Relaxed structures from a DFT study of Ba on Mo's site in MoTe2 (P63/mmc)

They can include metastable forms and reference structures, such as a clean host or a free molecule. Learned potentials proposed many of the starting structures, and made any amorphous part.

A periodic cell (BaMo37Te76, charge +2), relaxed in r2SCAN+rVV10:
114
Lattice="-12.3977 -9.2029 0 -14.1688 6.1353 0 -7.0844 0 -14.1809" pbc="T T T"
Te -9.276 0.766 -12.563
Te -19.512 -4.649 -12.543
Te -31.482 -2.289 -12.548
Te -10.802 -2.178 -12.494
Te -28.176 -2.138 -12.481
Te -21.291 -1.859 -12.499
Te -17.726 -1.885 -12.509
Te -12.561 0.929 -12.485
Te -17.582 3.985 -12.515
Te -22.916 -5.187 -12.375
Te -16.088 -5.191 -12.364
Te -26.481 -5.15 -12.434
Te -24.739 -2.078 -12.449
Te -14.259 -2.129 -12.444
Te -26.643 0.96 -12.438
Te -15.967 1.012 -12.428
Te -23.065 1.075 -12.432
Te -19.527 1.106 -12.446
Te -21.272 4.209 -12.385
Ba -19.508 -7.175 -10.655
Mo -15.699 -7.309 -10.626
Mo -28.27 -4.167 -10.633
Mo -24.719 -4.108 -10.63
Mo -14.246 -4.15 -10.631
Mo -21.286 -3.789 -10.632
Mo -17.726 -3.792 -10.62
Mo -9.118 -1.196 -10.643
Mo -26.505 -1.083 -10.633
Mo -12.508 -1.097 -10.633
Mo -23.036 -0.975 -10.633
Mo -15.983 -1.042 -10.63
Mo -19.496 -0.924 -10.632
Mo -10.875 1.903 -10.626
Mo -24.893 2.003 -10.633
Mo -14.191 2.013 -10.632
Mo -21.284 2.109 -10.636
Mo -17.73 2.056 -10.632
Mo -19.252 4.927 -10.638
Te -22.916 -5.184 -8.885
Te -16.08 -5.189 -8.89
Te -7.105 -1.922 -8.894
Te -12.47 -5.175 -8.827
Te -10.795 -2.173 -8.776
Te -28.17 -2.138 -8.784
Te -24.739 -2.074 -8.817
Te -14.257 -2.129 -8.82
Te -21.291 -1.859 -8.765
Te -12.566 0.927 -8.779
Te -15.967 1.014 -8.837
Te -23.063 1.077 -8.837
Te -19.53 1.111 -8.821
Te -17.586 3.992 -8.752
Te -14.085 4.051 -8.83
Te -17.327 -8.414 -8.733
Te -19.51 -4.67 -8.733
Te -17.725 -1.876 -8.75
Te -9.262 0.774 -8.72
Te -19.481 -7.157 -5.376
Te -17.699 -4.081 -5.352
Te -10.645 2.048 -5.354
Te -15.922 -7.159 -5.338
Te -12.394 -7.16 -5.313
Te -24.798 -4.083 -5.336
Te -21.265 -4.079 -5.347
Te -14.164 -4.094 -5.335
Te -10.635 -4.1 -5.329
Te -23.036 -1.021 -5.326
Te -19.486 -1.018 -5.337
Te -15.937 -1.019 -5.34
Te -12.404 -1.026 -5.34
Te -8.86 -1.038 -5.35
Te -5.313 -1.038 -5.344
Te -21.261 2.042 -5.347
Te -17.716 2.041 -5.337
Te -14.179 2.051 -5.341
Te -15.94 5.115 -5.329
Mo -23.028 -5.116 -3.552
Mo -19.479 -5.109 -3.571
Mo -8.859 1.023 -3.574
Mo -5.317 1.021 -3.567
Mo -14.17 -8.183 -3.525
Mo -15.943 -5.108 -3.549
Mo -12.4 -5.112 -3.522
Mo -8.854 -5.108 -3.54
Mo -7.09 -2.054 -3.549
Mo -24.794 -2.047 -3.52
Mo -21.254 -2.041 -3.544
Mo -17.708 -2.043 -3.548
Mo -14.175 -2.044 -3.544
Mo -10.63 -2.045 -3.547
Mo -19.491 1.027 -3.545
Mo -15.943 1.023 -3.543
Mo -12.409 1.025 -3.549
Mo -17.714 4.085 -3.543
Mo -14.169 4.086 -3.543
Te -15.961 -7.154 -1.755
Te -21.247 -4.099 -1.763
Te -17.717 -4.094 -1.756
Te -19.479 -1.022 -1.753
Te -12.401 -1.019 -1.754
Te -8.855 -1.012 -1.764
Te -5.322 -1.018 -1.761
Te -10.623 2.036 -1.767
Te -7.092 2.049 -1.778
Te -12.4 -7.16 -1.717
Te -24.791 -4.108 -1.743
Te -14.184 -4.083 -1.745
Te -10.62 -4.082 -1.743
Te -7.089 -4.089 -1.74
Te -23.014 -1.018 -1.74
Te -15.946 -1.02 -1.749
Te -17.718 2.04 -1.749
Te -14.172 2.046 -1.744
Te -15.944 5.099 -1.742

A periodic cell (BaMo37Te76, charge -2, atomic moments summing to 1.7 μB), relaxed in r2SCAN+rVV10 with forces of up to 0.29 eV/Å left:
114
Lattice="-12.3977 -9.2029 0 -14.1688 6.1353 0 -7.0844 0 -14.1809" pbc="T T T"
Te -19.503 -4.703 -12.581
Te -31.513 -2.262 -12.6
Te -9.189 0.822 -12.569
Te -28.187 -2.118 -12.479
Te -10.767 -2.143 -12.462
Te -21.282 -1.886 -12.459
Te -17.718 -1.894 -12.481
Te -15.945 1.018 -12.459
Te -12.519 0.956 -12.464
Te -17.591 4.005 -12.47
Te -16.055 -5.179 -12.357
Te -26.494 -5.146 -12.434
Te -22.96 -5.148 -12.376
Te -24.738 -2.053 -12.434
Te -14.241 -2.105 -12.437
Te -26.625 0.972 -12.44
Te -23.056 1.092 -12.441
Te -19.511 1.104 -12.437
Te -21.267 4.195 -12.367
Mo -15.725 -7.31 -10.636
Ba -19.425 -7.167 -10.636
Mo -28.258 -4.135 -10.636
Mo -24.753 -4.097 -10.634
Mo -14.22 -4.138 -10.636
Mo -21.276 -3.857 -10.634
Mo -17.747 -3.833 -10.636
Mo -26.513 -1.063 -10.636
Mo -12.488 -1.079 -10.635
Mo -9.078 -1.126 -10.635
Mo -15.956 -0.989 -10.637
Mo -23.031 -0.924 -10.635
Mo -19.487 -0.924 -10.635
Mo -10.823 1.946 -10.634
Mo -24.88 2.003 -10.635
Mo -17.684 2.021 -10.636
Mo -14.209 2.013 -10.635
Mo -21.283 2.103 -10.636
Mo -19.278 5 -10.636
Te -16.056 -5.179 -8.915
Te -22.96 -5.147 -8.891
Te -7.097 -1.94 -8.904
Te -12.458 -5.163 -8.83
Te -28.187 -2.117 -8.794
Te -24.74 -2.051 -8.835
Te -14.243 -2.105 -8.836
Te -10.767 -2.142 -8.808
Te -21.282 -1.885 -8.809
Te -17.718 -1.893 -8.791
Te -15.947 1.017 -8.815
Te -12.52 0.955 -8.805
Te -23.056 1.092 -8.829
Te -19.512 1.104 -8.835
Te -17.59 4.005 -8.802
Te -14.098 4.057 -8.835
Te -17.344 -8.396 -8.672
Te -19.502 -4.703 -8.69
Te -9.188 0.822 -8.7
Te -19.478 -7.157 -5.366
Te -17.699 -4.083 -5.35
Te -15.922 -7.152 -5.338
Te -12.392 -7.159 -5.321
Te -24.793 -4.084 -5.341
Te -21.263 -4.083 -5.346
Te -14.165 -4.091 -5.34
Te -10.633 -4.096 -5.335
Te -23.029 -1.022 -5.334
Te -19.481 -1.019 -5.344
Te -15.934 -1.019 -5.339
Te -12.399 -1.025 -5.344
Te -8.854 -1.037 -5.348
Te -5.312 -1.035 -5.345
Te -21.254 2.046 -5.349
Te -17.711 2.043 -5.339
Te -14.171 2.049 -5.343
Te -10.635 2.051 -5.349
Te -15.937 5.116 -5.336
Mo -19.479 -5.107 -3.563
Mo -8.855 1.021 -3.565
Mo -5.311 1.021 -3.56
Mo -14.167 -8.183 -3.528
Mo -23.025 -5.113 -3.544
Mo -15.939 -5.106 -3.544
Mo -12.399 -5.11 -3.527
Mo -8.85 -5.108 -3.546
Mo -7.083 -2.053 -3.543
Mo -24.789 -2.048 -3.526
Mo -21.25 -2.043 -3.544
Mo -17.708 -2.043 -3.547
Mo -14.168 -2.044 -3.542
Mo -10.627 -2.045 -3.545
Mo -19.486 1.023 -3.545
Mo -15.938 1.026 -3.542
Mo -12.401 1.023 -3.547
Mo -17.71 4.087 -3.543
Mo -14.166 4.088 -3.546
Te -21.245 -4.094 -1.753
Te -8.852 -1.016 -1.756
Te -5.314 -1.019 -1.751
Te -10.621 2.039 -1.757
Te -7.085 2.048 -1.769
Te -15.952 -7.152 -1.748
Te -12.395 -7.159 -1.724
Te -24.794 -4.103 -1.741
Te -17.714 -4.09 -1.749
Te -14.179 -4.085 -1.74
Te -10.616 -4.084 -1.742
Te -7.084 -4.092 -1.74
Te -23.011 -1.014 -1.742
Te -19.477 -1.022 -1.749
Te -15.941 -1.019 -1.746
Te -12.397 -1.019 -1.746
Te -17.714 2.043 -1.747
Te -14.167 2.048 -1.742
Te -15.939 5.101 -1.741

A periodic cell (BaMo37Te76, atomic moments summing to 1.8 μB), relaxed in r2SCAN+rVV10 with forces of up to 0.19 eV/Å left:
114
Lattice="-12.3977 -9.2029 0 -14.1688 6.1353 0 -7.0844 0 -14.1809" pbc="T T T"
Te -19.488 -4.668 -12.559
Te -31.485 -2.264 -12.574
Te -9.227 0.807 -12.557
Te -28.167 -2.11 -12.472
Te -10.764 -2.15 -12.469
Te -21.276 -1.858 -12.472
Te -17.696 -1.888 -12.482
Te -12.545 0.949 -12.472
Te -15.937 1.022 -12.455
Te -17.575 4.004 -12.473
Te -22.921 -5.167 -12.369
Te -16.025 -5.171 -12.378
Te -26.477 -5.135 -12.437
Te -24.725 -2.059 -12.441
Te -14.23 -2.108 -12.437
Te -26.609 0.974 -12.442
Te -23.049 1.09 -12.439
Te -19.5 1.107 -12.433
Te -21.254 4.195 -12.379
Mo -15.717 -7.288 -10.637
Ba -19.441 -7.158 -10.647
Mo -28.243 -4.135 -10.635
Mo -24.724 -4.101 -10.634
Mo -14.207 -4.141 -10.635
Mo -21.248 -3.821 -10.636
Mo -17.703 -3.838 -10.637
Mo -9.066 -1.153 -10.635
Mo -26.488 -1.061 -10.635
Mo -12.482 -1.073 -10.633
Mo -15.943 -0.991 -10.635
Mo -23.022 -0.941 -10.634
Mo -19.479 -0.929 -10.636
Mo -10.842 1.911 -10.633
Mo -24.868 2.006 -10.633
Mo -17.674 2.031 -10.635
Mo -14.195 2.03 -10.633
Mo -21.279 2.109 -10.635
Mo -19.272 4.993 -10.636
Te -22.92 -5.164 -8.898
Te -16.028 -5.173 -8.895
Te -7.084 -1.941 -8.892
Te -12.441 -5.163 -8.825
Te -28.17 -2.11 -8.799
Te -24.727 -2.058 -8.827
Te -14.231 -2.109 -8.832
Te -10.761 -2.148 -8.797
Te -21.275 -1.86 -8.798
Te -17.698 -1.891 -8.79
Te -12.545 0.948 -8.793
Te -15.939 1.021 -8.814
Te -23.047 1.088 -8.829
Te -19.501 1.106 -8.838
Te -17.576 4.006 -8.798
Te -14.08 4.069 -8.83
Te -17.324 -8.396 -8.702
Te -19.487 -4.677 -8.718
Te -9.217 0.811 -8.717
Te -19.478 -7.157 -5.372
Te -10.638 2.049 -5.351
Te -15.92 -7.155 -5.337
Te -12.391 -7.158 -5.316
Te -24.792 -4.082 -5.336
Te -21.26 -4.079 -5.348
Te -17.697 -4.082 -5.349
Te -14.162 -4.093 -5.337
Te -10.633 -4.098 -5.331
Te -23.03 -1.021 -5.33
Te -19.481 -1.018 -5.343
Te -15.933 -1.017 -5.339
Te -12.4 -1.025 -5.342
Te -8.855 -1.038 -5.348
Te -5.31 -1.035 -5.346
Te -21.255 2.044 -5.348
Te -17.711 2.044 -5.339
Te -14.172 2.052 -5.341
Te -15.935 5.118 -5.333
Mo -19.477 -5.108 -3.567
Mo -8.855 1.022 -3.57
Mo -5.313 1.021 -3.564
Mo -14.166 -8.182 -3.525
Mo -23.022 -5.113 -3.548
Mo -15.938 -5.108 -3.545
Mo -12.398 -5.11 -3.523
Mo -8.85 -5.109 -3.541
Mo -7.083 -2.052 -3.547
Mo -24.789 -2.047 -3.523
Mo -21.248 -2.042 -3.544
Mo -17.707 -2.042 -3.548
Mo -14.169 -2.043 -3.543
Mo -10.627 -2.044 -3.545
Mo -19.485 1.025 -3.546
Mo -15.938 1.026 -3.543
Mo -12.402 1.024 -3.548
Mo -17.709 4.088 -3.544
Mo -14.165 4.089 -3.542
Te -15.956 -7.154 -1.751
Te -21.243 -4.094 -1.758
Te -17.714 -4.091 -1.754
Te -19.475 -1.02 -1.751
Te -12.397 -1.018 -1.75
Te -8.85 -1.014 -1.761
Te -5.316 -1.018 -1.756
Te -10.619 2.039 -1.762
Te -7.087 2.048 -1.775
Te -12.395 -7.158 -1.719
Te -24.788 -4.104 -1.742
Te -14.179 -4.082 -1.741
Te -10.615 -4.082 -1.742
Te -7.082 -4.09 -1.742
Te -23.009 -1.016 -1.741
Te -15.942 -1.018 -1.749
Te -17.714 2.044 -1.749
Te -14.167 2.047 -1.743
Te -15.939 5.101 -1.741

A periodic cell (BaMo37Te76, charge +1, atomic moments summing to 0.9 μB), relaxed in r2SCAN+rVV10 with forces of up to 0.10 eV/Å left:
114
Lattice="-12.3977 -9.2029 0 -14.1688 6.1353 0 -7.0844 0 -14.1809" pbc="T T T"
Te -19.501 -4.683 -12.564
Te -31.48 -2.274 -12.559
Te -9.25 0.788 -12.567
Te -10.788 -2.161 -12.493
Te -28.168 -2.126 -12.493
Te -21.284 -1.874 -12.478
Te -17.719 -1.887 -12.496
Te -12.549 0.945 -12.49
Te -17.573 3.996 -12.509
Te -22.944 -5.165 -12.392
Te -16.062 -5.186 -12.374
Te -26.486 -5.143 -12.444
Te -24.735 -2.059 -12.448
Te -14.248 -2.117 -12.447
Te -26.624 0.97 -12.443
Te -15.959 1.018 -12.446
Te -23.049 1.096 -12.449
Te -19.519 1.112 -12.447
Te -21.262 4.226 -12.383
Mo -15.688 -7.302 -10.637
Ba -19.492 -7.188 -10.646
Mo -28.264 -4.145 -10.64
Mo -24.737 -4.102 -10.642
Mo -14.231 -4.148 -10.64
Mo -21.278 -3.842 -10.642
Mo -17.731 -3.821 -10.635
Mo -9.112 -1.171 -10.643
Mo -26.512 -1.07 -10.642
Mo -12.498 -1.085 -10.642
Mo -15.966 -1.018 -10.642
Mo -23.034 -0.931 -10.642
Mo -19.484 -0.919 -10.64
Mo -10.86 1.928 -10.642
Mo -24.871 2.013 -10.642
Mo -14.198 2.021 -10.641
Mo -21.278 2.125 -10.641
Mo -17.715 2.058 -10.64
Mo -19.241 4.95 -10.641
Te -22.944 -5.165 -8.893
Te -16.06 -5.184 -8.902
Te -7.095 -1.908 -8.902
Te -12.452 -5.166 -8.839
Te -10.789 -2.161 -8.791
Te -28.163 -2.127 -8.787
Te -24.735 -2.058 -8.836
Te -14.247 -2.115 -8.836
Te -21.286 -1.874 -8.804
Te -17.716 -1.881 -8.784
Te -12.548 0.945 -8.794
Te -15.958 1.017 -8.838
Te -23.049 1.094 -8.835
Te -19.522 1.113 -8.834
Te -17.574 3.998 -8.771
Te -14.086 4.06 -8.837
Te -17.314 -8.406 -8.726
Te -19.499 -4.685 -8.721
Te -9.25 0.788 -8.722
Te -19.479 -7.157 -5.38
Te -21.263 -4.08 -5.354
Te -17.699 -4.079 -5.356
Te -8.859 -1.037 -5.356
Te -5.312 -1.034 -5.353
Te -21.259 2.045 -5.355
Te -10.64 2.051 -5.357
Te -15.92 -7.155 -5.345
Te -12.393 -7.158 -5.321
Te -24.794 -4.081 -5.343
Te -14.164 -4.092 -5.343
Te -10.636 -4.098 -5.337
Te -23.032 -1.02 -5.337
Te -19.483 -1.018 -5.348
Te -15.935 -1.017 -5.345
Te -12.402 -1.025 -5.346
Te -17.713 2.041 -5.346
Te -14.174 2.051 -5.348
Te -15.937 5.117 -5.337
Mo -23.024 -5.113 -3.554
Mo -19.479 -5.108 -3.575
Mo -15.94 -5.107 -3.553
Mo -7.087 -2.052 -3.556
Mo -21.251 -2.041 -3.552
Mo -17.708 -2.04 -3.554
Mo -10.629 -2.044 -3.552
Mo -19.488 1.026 -3.553
Mo -12.404 1.025 -3.555
Mo -8.857 1.022 -3.578
Mo -5.314 1.022 -3.572
Mo -17.712 4.086 -3.553
Mo -14.168 -8.182 -3.531
Mo -12.401 -5.112 -3.529
Mo -8.853 -5.108 -3.548
Mo -24.791 -2.046 -3.529
Mo -14.172 -2.044 -3.549
Mo -15.94 1.026 -3.55
Mo -14.166 4.088 -3.549
Te -15.957 -7.153 -1.759
Te -21.244 -4.094 -1.767
Te -17.717 -4.09 -1.762
Te -19.478 -1.019 -1.759
Te -15.943 -1.017 -1.755
Te -12.399 -1.017 -1.758
Te -8.853 -1.013 -1.768
Te -5.318 -1.018 -1.768
Te -17.716 2.043 -1.757
Te -14.169 2.047 -1.751
Te -10.621 2.038 -1.769
Te -7.089 2.049 -1.782
Te -15.943 5.099 -1.751
Te -12.397 -7.159 -1.725
Te -24.79 -4.105 -1.749
Te -14.182 -4.083 -1.748
Te -10.619 -4.081 -1.749
Te -7.086 -4.088 -1.75
Te -23.011 -1.015 -1.748

A periodic cell (BaMo37Te76, charge -1, atomic moments summing to 0.9 μB), relaxed in r2SCAN+rVV10 with forces of up to 0.17 eV/Å left:
114
Lattice="-12.3977 -9.2029 0 -14.1688 6.1353 0 -7.0844 0 -14.1809" pbc="T T T"
Te -19.485 -4.666 -12.59
Te -31.486 -2.266 -12.594
Te -9.24 0.795 -12.587
Te -10.761 -2.15 -12.451
Te -28.173 -2.112 -12.457
Te -21.273 -1.875 -12.455
Te -17.699 -1.889 -12.457
Te -12.536 0.955 -12.453
Te -17.58 4.006 -12.458
Te -22.931 -5.161 -12.363
Te -16.022 -5.167 -12.362
Te -26.484 -5.139 -12.419
Te -24.726 -2.059 -12.422
Te -14.228 -2.101 -12.419
Te -26.606 0.972 -12.423
Te -15.939 1.025 -12.435
Te -23.045 1.084 -12.422
Te -19.5 1.104 -12.418
Te -21.256 4.192 -12.363
Ba -19.486 -7.165 -10.692
Mo -15.722 -7.286 -10.628
Mo -28.25 -4.134 -10.619
Mo -24.732 -4.102 -10.619
Mo -14.203 -4.137 -10.62
Mo -21.252 -3.842 -10.626
Mo -17.71 -3.848 -10.626
Mo -26.494 -1.063 -10.618
Mo -12.478 -1.074 -10.618
Mo -9.065 -1.137 -10.626
Mo -15.938 -0.986 -10.614
Mo -23.022 -0.942 -10.616
Mo -19.483 -0.928 -10.618
Mo -10.826 1.922 -10.625
Mo -24.864 2.004 -10.616
Mo -17.679 2.029 -10.614
Mo -14.2 2.028 -10.613
Mo -21.275 2.103 -10.619
Mo -19.272 4.995 -10.626
Te -22.927 -5.162 -8.884
Te -16.025 -5.172 -8.889
Te -7.086 -1.939 -8.885
Te -12.438 -5.162 -8.813
Te -28.187 -2.108 -8.786
Te -24.729 -2.059 -8.812
Te -14.225 -2.104 -8.816
Te -10.749 -2.139 -8.789
Te -21.27 -1.888 -8.785
Te -17.704 -1.903 -8.782
Te -15.94 1.024 -8.793
Te -12.522 0.955 -8.784
Te -23.043 1.084 -8.812
Te -19.503 1.103 -8.815
Te -17.588 4.017 -8.78
Te -14.086 4.069 -8.814
Te -17.367 -8.371 -8.697
Te -19.485 -4.721 -8.698
Te -9.187 0.825 -8.699
Te -19.48 -7.157 -5.361
Te -15.923 -7.154 -5.333
Te -12.392 -7.159 -5.312
Te -24.791 -4.085 -5.331
Te -21.262 -4.083 -5.341
Te -17.699 -4.083 -5.344
Te -14.163 -4.092 -5.331
Te -10.634 -4.096 -5.326
Te -23.029 -1.023 -5.326
Te -19.481 -1.019 -5.337
Te -15.934 -1.019 -5.332
Te -12.399 -1.025 -5.334
Te -8.855 -1.036 -5.342
Te -5.312 -1.033 -5.34
Te -21.255 2.046 -5.343
Te -17.712 2.044 -5.333
Te -14.171 2.049 -5.335
Te -10.636 2.05 -5.342
Te -15.937 5.117 -5.328
Mo -19.479 -5.108 -3.557
Mo -8.856 1.021 -3.559
Mo -5.313 1.021 -3.555
Mo -14.168 -8.182 -3.52
Mo -23.023 -5.114 -3.538
Mo -15.94 -5.108 -3.539
Mo -12.399 -5.111 -3.518
Mo -8.85 -5.109 -3.54
Mo -7.083 -2.052 -3.539
Mo -24.79 -2.048 -3.518
Mo -21.249 -2.044 -3.538
Mo -17.708 -2.043 -3.541
Mo -14.168 -2.044 -3.536
Mo -10.627 -2.044 -3.538
Mo -19.486 1.024 -3.54
Mo -15.939 1.026 -3.536
Mo -12.402 1.023 -3.54
Mo -17.711 4.088 -3.537
Mo -14.166 4.087 -3.539
Te -8.851 -1.015 -1.751
Te -10.622 2.038 -1.751
Te -7.087 2.048 -1.764
Te -15.955 -7.153 -1.744
Te -12.396 -7.159 -1.715
Te -24.792 -4.105 -1.736
Te -21.244 -4.094 -1.748
Te -17.714 -4.091 -1.745
Te -14.181 -4.085 -1.736
Te -10.614 -4.083 -1.737
Te -7.084 -4.091 -1.736
Te -23.01 -1.014 -1.737
Te -19.477 -1.021 -1.744
Te -15.942 -1.018 -1.742
Te -12.397 -1.019 -1.74
Te -5.316 -1.018 -1.746
Te -17.715 2.043 -1.743
Te -14.168 2.047 -1.736
Te -15.939 5.099 -1.737

A periodic cell (BaMo37Te76, charge -4), relaxed in r2SCAN+rVV10 with forces of up to 0.11 eV/Å left:
114
Lattice="-12.3977 -9.2029 0 -14.1688 6.1353 0 -7.0844 0 -14.1809" pbc="T T T"
Te -19.484 -4.727 -12.599
Te -31.544 -2.233 -12.602
Te -9.178 0.831 -12.595
Te -28.209 -2.1 -12.459
Te -10.736 -2.126 -12.456
Te -21.267 -1.907 -12.458
Te -17.706 -1.924 -12.459
Te -15.937 1.023 -12.464
Te -12.503 0.967 -12.459
Te -17.606 4.027 -12.459
Te -22.945 -5.153 -12.373
Te -16.014 -5.16 -12.371
Te -26.495 -5.139 -12.431
Te -24.732 -2.058 -12.436
Te -14.225 -2.093 -12.431
Te -26.607 0.975 -12.437
Te -23.044 1.084 -12.437
Te -19.49 1.095 -12.431
Te -21.255 4.174 -12.376
Mo -15.757 -7.263 -10.637
Ba -19.468 -7.148 -10.637
Mo -28.259 -4.126 -10.636
Mo -24.742 -4.099 -10.636
Mo -14.201 -4.132 -10.636
Mo -21.256 -3.881 -10.636
Mo -17.711 -3.889 -10.635
Mo -26.5 -1.069 -10.636
Mo -12.469 -1.065 -10.637
Mo -9.028 -1.134 -10.637
Mo -15.949 -0.971 -10.636
Mo -23.018 -0.939 -10.636
Mo -19.482 -0.938 -10.636
Mo -10.801 1.947 -10.636
Mo -24.869 2.008 -10.636
Mo -17.66 2.027 -10.636
Mo -14.206 2.012 -10.635
Mo -21.27 2.094 -10.636
Mo -19.311 5.01 -10.637
Te -22.945 -5.152 -8.9
Te -16.013 -5.161 -8.901
Te -7.085 -1.961 -8.898
Te -12.439 -5.161 -8.834
Te -28.21 -2.099 -8.813
Te -24.733 -2.056 -8.836
Te -14.225 -2.092 -8.842
Te -10.735 -2.125 -8.816
Te -21.267 -1.907 -8.813
Te -17.705 -1.923 -8.812
Te -15.938 1.023 -8.808
Te -12.503 0.965 -8.813
Te -23.044 1.083 -8.835
Te -19.492 1.096 -8.841
Te -17.606 4.028 -8.814
Te -14.097 4.064 -8.84
Te -17.377 -8.367 -8.673
Te -19.485 -4.728 -8.673
Te -9.177 0.829 -8.678
Te -19.478 -7.157 -5.367
Te -17.699 -4.085 -5.353
Te -21.252 2.044 -5.353
Te -10.634 2.053 -5.35
Te -15.924 -7.152 -5.343
Te -12.393 -7.159 -5.324
Te -24.793 -4.085 -5.344
Te -21.263 -4.084 -5.349
Te -14.163 -4.091 -5.344
Te -10.633 -4.095 -5.339
Te -23.028 -1.023 -5.338
Te -19.481 -1.021 -5.348
Te -15.934 -1.021 -5.341
Te -12.397 -1.026 -5.347
Te -8.85 -1.036 -5.35
Te -5.312 -1.033 -5.348
Te -17.712 2.044 -5.342
Te -14.169 2.047 -5.345
Te -15.938 5.116 -5.341
Mo -19.478 -5.107 -3.563
Mo -8.856 1.021 -3.564
Mo -5.31 1.021 -3.56
Mo -14.168 -8.183 -3.53
Mo -23.027 -5.111 -3.541
Mo -15.938 -5.105 -3.546
Mo -12.398 -5.11 -3.529
Mo -8.848 -5.109 -3.549
Mo -7.081 -2.055 -3.542
Mo -24.789 -2.048 -3.528
Mo -21.25 -2.043 -3.545
Mo -17.708 -2.045 -3.548
Mo -14.166 -2.046 -3.542
Mo -10.625 -2.046 -3.546
Mo -19.485 1.022 -3.546
Mo -15.937 1.025 -3.544
Mo -12.4 1.022 -3.548
Mo -17.71 4.088 -3.544
Mo -14.166 4.087 -3.547
Te -8.852 -1.018 -1.755
Te -10.622 2.039 -1.755
Te -7.085 2.049 -1.768
Te -15.951 -7.151 -1.747
Te -12.396 -7.159 -1.724
Te -24.797 -4.1 -1.737
Te -21.245 -4.093 -1.749
Te -17.713 -4.092 -1.748
Te -14.176 -4.086 -1.737
Te -10.615 -4.087 -1.742
Te -7.083 -4.093 -1.738
Te -23.013 -1.014 -1.741
Te -19.477 -1.024 -1.748
Te -15.94 -1.02 -1.746
Te -12.396 -1.02 -1.743
Te -5.314 -1.019 -1.748
Te -17.713 2.043 -1.747
Te -14.166 2.046 -1.741
Te -15.937 5.102 -1.74

A periodic cell (BaMo37Te76, charge -3, atomic moments summing to 0.9 μB), relaxed in r2SCAN+rVV10:
114
Lattice="-12.3977 -9.2029 0 -14.1688 6.1353 0 -7.0844 0 -14.1809" pbc="T T T"
Te -19.502 -4.709 -12.591
Te -31.531 -2.249 -12.596
Te -9.169 0.839 -12.594
Te -28.186 -2.112 -12.479
Te -10.743 -2.122 -12.462
Te -21.275 -1.89 -12.459
Te -17.712 -1.896 -12.483
Te -15.932 1.02 -12.46
Te -12.498 0.963 -12.466
Te -17.59 4.017 -12.46
Te -22.948 -5.155 -12.376
Te -16.053 -5.176 -12.351
Te -26.487 -5.144 -12.434
Te -24.733 -2.054 -12.433
Te -14.23 -2.098 -12.437
Te -26.618 0.982 -12.44
Te -23.053 1.092 -12.442
Te -19.497 1.104 -12.433
Te -21.258 4.179 -12.371
Mo -15.725 -7.314 -10.636
Ba -19.453 -7.143 -10.63
Mo -28.242 -4.126 -10.637
Mo -24.74 -4.101 -10.637
Mo -14.212 -4.13 -10.637
Mo -21.268 -3.865 -10.637
Mo -17.749 -3.83 -10.636
Mo -26.508 -1.059 -10.638
Mo -12.477 -1.073 -10.637
Mo -9.045 -1.127 -10.636
Mo -15.951 -0.99 -10.638
Mo -23.026 -0.925 -10.636
Mo -19.479 -0.926 -10.637
Mo -10.799 1.939 -10.635
Mo -24.874 2.009 -10.636
Mo -17.661 2.023 -10.638
Mo -14.196 2.01 -10.637
Mo -21.279 2.094 -10.636
Mo -19.292 5.002 -10.636
Te -22.948 -5.152 -8.895
Te -16.052 -5.176 -8.921
Te -7.088 -1.958 -8.9
Te -12.45 -5.156 -8.835
Te -28.184 -2.112 -8.797
Te -24.735 -2.053 -8.841
Te -14.231 -2.098 -8.838
Te -10.742 -2.122 -8.811
Te -21.276 -1.89 -8.814
Te -17.71 -1.894 -8.791
Te -15.932 1.02 -8.817
Te -12.499 0.961 -8.807
Te -23.052 1.091 -8.831
Te -19.496 1.104 -8.842
Te -17.588 4.016 -8.814
Te -14.088 4.059 -8.84
Te -17.356 -8.387 -8.672
Te -19.502 -4.704 -8.679
Te -9.172 0.836 -8.673
Te -19.477 -7.156 -5.366
Te -17.698 -4.083 -5.35
Te -21.252 2.044 -5.351
Te -15.922 -7.153 -5.341
Te -12.392 -7.158 -5.321
Te -24.792 -4.085 -5.341
Te -21.263 -4.083 -5.345
Te -14.164 -4.092 -5.34
Te -10.633 -4.095 -5.337
Te -23.028 -1.023 -5.336
Te -19.481 -1.02 -5.345
Te -15.933 -1.019 -5.338
Te -12.398 -1.025 -5.345
Te -8.85 -1.036 -5.349
Te -5.312 -1.035 -5.346
Te -17.711 2.043 -5.34
Te -14.17 2.048 -5.344
Te -10.634 2.053 -5.35
Te -15.938 5.117 -5.338
Mo -19.477 -5.105 -3.562
Mo -8.854 1.022 -3.566
Mo -5.31 1.022 -3.561
Mo -14.167 -8.182 -3.528
Mo -23.026 -5.111 -3.541
Mo -15.938 -5.106 -3.545
Mo -12.398 -5.109 -3.528
Mo -8.849 -5.109 -3.547
Mo -7.081 -2.054 -3.542
Mo -24.789 -2.048 -3.527
Mo -21.249 -2.042 -3.544
Mo -17.707 -2.043 -3.546
Mo -14.167 -2.044 -3.542
Mo -10.625 -2.043 -3.546
Mo -19.485 1.023 -3.545
Mo -15.937 1.026 -3.542
Mo -12.4 1.024 -3.548
Mo -17.709 4.089 -3.544
Mo -14.166 4.088 -3.547
Te -21.244 -4.093 -1.751
Te -8.85 -1.016 -1.757
Te -5.313 -1.019 -1.75
Te -10.62 2.038 -1.758
Te -7.083 2.049 -1.769
Te -15.951 -7.152 -1.748
Te -12.395 -7.158 -1.724
Te -24.796 -4.102 -1.739
Te -17.711 -4.091 -1.748
Te -14.177 -4.085 -1.739
Te -10.614 -4.085 -1.743
Te -7.084 -4.094 -1.74
Te -23.012 -1.015 -1.741
Te -19.475 -1.022 -1.748
Te -15.939 -1.018 -1.746
Te -12.395 -1.019 -1.746
Te -17.713 2.044 -1.748
Te -14.165 2.047 -1.741
Te -15.937 5.102 -1.74
